DFT results

With GGA-PBEsol, we obtain for a thin film exposing the (100) face of LaBi3 intermetallic (approximately 9 Å in thickness, {110}-oriented in the parent tetragonal frame, magnesium in place of the outermost bismuth) a density of states within about 0.2 eV of the Fermi energy of 0.604 states/eV per atom. Calculations on the (1 1 0) face of francium thallium chloride FrTlCl3 in #225 (15.6 Å thin film) with GGA-PBEsol yield a surface formation energy of 0.1 J m-2. With r2SCAN meta-GGA, we obtain for a thin film exposing the (11-20) face of KTl intermetallic (approximately 11 Å thick, with Ga on the outermost Tl sites) a work function of 2.4 eV. With DD-r2SCANH, we obtain for the indium gallium aluminum phosphide In2GaAl3P6 in #6 a calculated maximum bandgap in the neighbourhood of the Fermi energy of 2.397 eV and a calculated HOMO-LUMO gap of 2.397 eV. With MACE-MPA-0 (machine-learned potential), we obtain for Zr3VIn2C2 in P3m1 a B_0 of 130 GPa. Calculations on CdZn3S2Te2 in #156 with GGA-PBEsol yield a B_0 of 57 GPa. With r2SCAN meta-GGA, we obtain for a neutral Cd vacancy (next to 4 Te) in Cd3ZnS2Te2 in #25 (32-atom host supercell) (remark: doubtful: the moment doesn't fit the electron count, so bands are partly filled on this k-mesh) a total magnetic moment per cell of 0.667 μ_B and a largest atomic spin magnetic moment of 0.181 μ_B. Calculations on W2SnTe2S2Se2 in P1 with MACE-MPA-0 (machine-learned potential) (remark: doubtful: it includes the strain energy of another functional's geometry) yield an E_form of -0.3 eV per atom. With HSE06 hybrid DFT, we obtain for CoAu3Ni3 intermetallic in #44 a largest atomic spin magnetic moment of 2.272 μ_B. With optB86b-vdW, we obtain for the (100) surface of PdAg3 in Pmmn (11.6 Å film) (remark: doubtful: it includes the strain energy of another functional's geometry) a surface formation energy of 1.2 J m-2. With BEEF-vdW, we obtain for Se substituting for F in a sheet of UO2F2 (1 in 14) (remark: doubtful: it includes the strain energy of another functional's geometry) a substitutional energy of 5.7 eV. With HSE06 hybrid DFT, we obtain for the (1 0 0) face of cesium potassium sulfide CsKS in #129 (7.6 Å thin film) a calculated energy gap of 2.2 eV. With HSE06 hybrid DFT, we obtain for the (110) surface of NiZnAl4 in I41/amd (10.2 Å film) a work function of 4.5 eV. With HSE06 hybrid DFT, we obtain for Pb replacing Na in NaBS2 in #167 (16.7% Pb substitution) a calculated maximum bandgap in the neighbourhood of the Fermi energy of 2.824 eV, a total magnetic moment per cell of 1 μ_B and a largest atomic spin magnetic moment of 0.153 μ_B. Calculations on the potassium zinc phosphide KZnP in #187 with HSE06 hybrid DFT yield a V/N of 25 Å^3/atom. As measured, KZnP (P63/mmc) has a volume of 24.48 Å³/atom (diffraction). With r2SCAN meta-GGA, we obtain for VRu3 intermetallic in #194 a lattice parameter a of 5.419 Å, a length of lattice vector c of 4.223 Å, a mass density of 10.95 g/cm^3, an avg. NN distance r_NN of 2.612 Å and a separation of the closest pair of atoms of 2.612 Å. With r2SCAN meta-GGA, we obtain for Pt replacing Ti in antiferrodistortive SrTiO3 (1 out of 8) a lattice parameter a of 5.521 Å, a length of lattice vector c of 7.844 Å, a mean distance between the dopant and its 6 nearest neighbours of 1.991 Å and a volume change per atom of 0.311 %. Calculations on the (001) surface of RhNbO4 in P2/c (7.7 Å film) with GGA-PBEsol yield a surface formation energy of 1.6 J m-2. Calculations on the (10-10) face of Fe2PtNi intermetallic in #166 (4.5 Å thin film) with GGA-PBEsol yield an avg. NN distance r_NN of 2.414 Å, a z_max − z_min of the slab's atomic positions of 4.351 Å and a separation of the closest pair of atoms of 2.355 Å. Calculations on the (1 0 0) face of magnesium cadmium selenide MgCd2Se3 in #12 (11.8 Å thin film) with GGA-PBEsol yield an E_vac − E_VBM of 4.9 eV. Calculations on the (10-10) face of YScPd intermetallic in #189 (18.3 Å thin film) with GGA-PBEsol yield a surface formation energy of 1.3 J m-2. With GGA-PBEsol, we obtain for the (110) surface of RhNi4 in I4/mmm (7.2 Å film) a work function of 5.1 eV. Calculations on a neutral Ir vacancy (8-fold site) in Ir2Ni3Cu3Al8 intermetallic in #99 (32-atom supercell, referenced to the pure elements) with GGA-PBEsol yield a formation energy E_f of 1.8 eV. Calculations on a 2D sheet of MnSeF in #156 (1L) with rVV10 yield a magnetization M of 1.3 Bohr magnetons per atom.